{"compound": "Zn2SiO4", "space_group": "I-42m", "system": "at 3 GPa", "method": "HSEsol", "calculated Eg^dir [eV]": 5.127, "expt.": "Zn2SiO4 (willemite, R-3) at ambient pressure: band gap 5.4 eV"}
{"compound": "Mg3ZnO4", "space_group": "Imm2", "system": "at p = 8 GPa", "method": "rigid-ion Morse (force field)", "volume per atom [Å^3/atom]": 10.6}
{"compound": "BiSbS3", "space_group": "P21/m", "method": "PET-OMAD-S (machine-learned potential)", "lowest ω_opt(Γ) (< 0 if imaginary) [cm-1]": 20.51}
{"compound": "CoNi4", "space_group": "Immm", "method": "r²SCAN", "net magnetic moment μ [μB per atom]": 0.95}
{"compound": "Cu (copper)", "system": "+1% axial strain in the [110] direction", "method": "EAM (force field)", "volume per atom [Å^3/atom]": 11.8, "expt.": "unstrained Cu (Fm-3m): volume 11.79 Å³/atom (293 K, diffraction)"}
{"compound": "Hf4RuAlC2", "space_group": "P-6m2", "method": "r²SCAN", "ΔEf [eV/atom]": -0.72}
{"compound": "hexagonal vanadium disilicide", "method": "r2SCAN-L", "ΔEf [eV/atom]": -0.35, "expt.": "formation enthalpy -125.52 kJ/mol, or -0.43364 eV/atom (298 K)"}
{"compound": "CaZnAl", "space_group": "F-43m", "method": "GGA-PBEsol", "remark": "without LO-TO splitting", "top zone-centre optical mode [cm-1]": 222}
{"compound": "MgZnSSe", "space_group": "R3m", "system": "+3% biaxial strain in the (10-10) plane", "method": "r²SCAN", "out-of-plane strain normal to (10-10) [%]": -2.555}
{"compound": "InGaPAs", "space_group": "Pmm2", "system": "-2.4% axial strain in the [001] direction", "method": "r²SCAN", "distance from Ga to its farthest first-shell neighbor [Å]": 2.460, "average lateral strain [%]": 0.832}
{"compound": "TiMoCN", "space_group": "P-6", "method": "GGA-PBEsol", "N(E) within ~0.4 eV of EF [states/eV per atom]": 0.450}
{"compound": "Hf2SnS3Se3", "space_group": "P3m1", "system": "+3% (0001) biaxial strain, out-of-plane dimension fixed", "method": "BEEF-vdW", "E_strain [meV per atom]": 18.05, "mean in-plane stress σ∥ (positive = tensile) [GPa]": 3.488}
{"compound": "IrCoAl2", "space_group": "Fm-3m", "system": "on the lattice of IrRhAl2", "method": "MS1", "N(E) within ~0.2 eV of EF [states/eV per atom]": 0.350, "average band velocity magnitude at EF [10⁵ m/s]": 6.276, "degree of spin polarisation around EF [%]": 26.78, "largest single-site spin moment (m_max) [μ_B]": 1.036}
{"compound": "PbS2", "space_group": "Pnnm", "method": "optB88-vdW", "remark": "without LO-TO splitting", "top zone-centre optical mode [cm-1]": 454}
{"compound": "V5WC3", "space_group": "P3m1", "method": "r²SCAN", "room-temperature resistivity [micro-ohm cm]": 25.8}
{"compound": "Cs3LaSc2S6", "space_group": "Cm", "method": "WC", "ΔEf [eV/atom]": -1.95}
{"compound": "ZrGe2 (zirconium digermanide)", "space_group": "Fddd", "method": "AM05", "N(E) within ~0.2 eV of EF [states/eV per atom]": 0.337}
{"compound": "1T-vanadium(IV) selenide", "system": "(0001) in-plane biaxial strain of -1.6%", "method": "r2SCAN+D3(BJ)", "out-of-plane strain normal to (0001) [%]": 1.393}
{"compound": "AuNi2Zn", "space_group": "I-4m2", "method": "GGA-PBEsol", "bulk modulus B [GPa]": 186}
{"compound": "MoNiCu2", "space_group": "P4mm", "method": "GGA-PBEsol", "lowest ω_opt(Γ) (< 0 if imaginary) [cm-1]": 136.9}
{"compound": "VPd2Au", "space_group": "Fmmm", "method": "PBEsol+DMFT", "maximum long-time d-shell magnetic moment in the paramagnetic phase [μ_B]": 1.655, "largest instantaneous d-shell moment m_inst [μ_B]": 2.450, "quasiparticle mass renormalisation": 2.749}
{"compound": "La3YO", "space_group": "Pm-3m", "system": "cell parameters taken from La3InO", "method": "r²SCAN", "total EPC strength λ": 0.627, "electron mean free path at room temperature [nm]": 4.316}
{"compound": "ZrTiVS6", "space_group": "P3m1", "method": "MGGAC", "N(E) within ~0.2 eV of EF [states/eV per atom]": 0.211, "degree of spin polarisation around EF [%]": 92.32, "largest single-site spin moment (m_max) [μ_B]": 1.311}
{"compound": "SrTa2O6 (strontium metatantalate)", "space_group": "C2/m", "system": "+2.4% [100]/[010] shear strain", "method": "GGA-PBEsol", "calculated Eg^dir [eV]": 4.130, "expt.": "unstrained SrTa2O6 (orthorhombic, Pnma): band gap 4.4 eV"}
{"compound": "W5Au", "space_group": "Cmmm", "method": "HSE06", "calculated energy gap [eV]": 0.00}
{"compound": "La2PdIrMg4", "space_group": "Amm2", "method": "r²SCAN", "ΔEf [eV/atom]": -0.52}
{"compound": "BiInSb2S6", "space_group": "Cm", "method": "r2SCAN+D3(BJ)", "ΔEf [eV/atom]": -0.49}
{"compound": "LaRhAs", "space_group": "P63/mmc", "method": "HSE06", "lowest ω_opt(Γ) (< 0 if imaginary) [cm-1]": 37.06}
{"compound": "RbCu3TeSe", "space_group": "P3m1", "method": "HSE06", "calculated energy gap [eV]": 2.39}
{"compound": "wolframite indium orthotantalate", "space_group": "P2/c", "system": "+2.25% [100]/[010] shear strain", "method": "r²SCAN", "remark": "without LO-TO splitting", "top zone-centre optical mode [cm-1]": 821, "expt.": "unstrained InTaO4 (P2/c): highest zone-centre phonon 829 cm⁻¹ (powder, Raman scattering)"}
{"compound": "CdIn4Sb4S", "space_group": "R3m", "method": "HSE06", "calculated Eg^dir [eV]": 0.269}
{"compound": "zinc-blende ZnSe", "space_group": "F-43m", "system": "+4.5% uniaxial strain along [110]", "method": "PET-OMat-S+D3(BJ) (machine-learned potential)", "E_strain [meV per atom]": 9.973, "σ (uniaxial, tension positive) [GPa]": 3.116}